ScInCS [P3m1]
functional: DFT (LDA)
volume: 20 Å³/atom

cobalt aluminum carbide (Co20Al3C6) [Fm-3m]
functional: DFT-PBE
volume: 10 Å³/atom

LuAgOS [I-4m2]
functional: RPBE
volume: 19 Å³/atom

beta-FeB [Pnma], -0.75% biaxial strain in the (001) plane
functional: PET-OMat-S (machine-learned potential)
volume: 8 Å³/atom
experiment: unstrained FeB (Pnma): volume 8.23 Å³/atom (300 K, diffraction)

LuCuPI [P3m1]
functional: DFT-PBEsol
volume: 25 Å³/atom

tetragonal strontium titanium oxide [I4/mcm], +1% uniaxial strain along [001]
functional: PET-OMat-S (machine-learned potential)
volume: 12 Å³/atom
experiment: unstrained SrTiO3 (I4/mcm): volume 11.84 Å³/atom (diffraction)

Mo4SSe7 [P3m1], -1% biaxial strain in the (0001) plane
functional: PBE+D3(BJ)
volume: 19 Å³/atom

Nd2CoSiGe [C2/m]
functional: DFT-PBE
volume: 21 Å³/atom

HgZnSTe [R3m], at 2 GPa
functional: Stillinger-Weber (force field)
volume: 26 Å³/atom

barium bismuth arsenide (Ba4BiAs) [Cmcm], +2.25% biaxial strain in the (100) plane
functional: WC
volume: 41 Å³/atom

SnSi4C5 [P3m1]
functional: PET-OMAD-S (machine-learned potential)
volume: 11 Å³/atom

Pb4GeSn3 [P2], -2% uniaxial strain along [001]
functional: DFT (LDA)
volume: 33 Å³/atom

cubic titania [Fm-3m]
functional: DFT-PBEsol
volume: 9 Å³/atom
experiment: TiO2 (P42/mnm): volume 10.39 Å³/atom (300 K, diffraction)

lead cadmium telluride (PbCdTe2) [P4/mmm]
functional: LAK
volume: 34 Å³/atom

ZrSiC2 [R3m]
functional: SevenNet-l3i5 (machine-learned potential)
volume: 14 Å³/atom

CuAlTe2 (copper aluminum telluride) [R-3m]
functional: PET-MAD-S 1.6 (machine-learned potential)
volume: 23 Å³/atom

InC [P63/mmc]
functional: CHGNet 0.3.0 (machine-learned potential)
volume: 16 Å³/atom

CdFe2O4 (cadmium ferrite) [I4_1/amd], -1% biaxial strain in the (001) plane
functional: DFT-PBEsol
volume: 12 Å³/atom

zinc-blende HgSe [F-43m]
functional: Stillinger-Weber (force field)
volume: 28 Å³/atom
experiment: volume 27.98 Å³/atom (diffraction)

Ba2InNbO6 (barium indium niobate) [P4/mmm], +0.5% biaxial strain in the (001) plane
functional: SevenNet-l3i5 (machine-learned potential)
volume: 15 Å³/atom

open-framework silicon (Si24) [Cmcm], at 8 GPa
functional: spline MEAM (force field)
volume: 19 Å³/atom
experiment: Si (Fd-3m) at ambient pressure: volume 20.02 Å³/atom (298 K, diffraction)

wurtzite mercuric sulfide [P6_3mc], -1.2% uniaxial strain along [11-20]
functional: BLYP
volume: 29 Å³/atom
experiment: unstrained HgS (F-43m): volume 25.05 Å³/atom (diffraction)

NbN [Fm-3m]
functional: LAK
volume: 11 Å³/atom
experiment: volume 10.57 Å³/atom (diffraction)

Cu2AlN2I [I-4m2]
functional: DFT-PBEsol
volume: 13 Å³/atom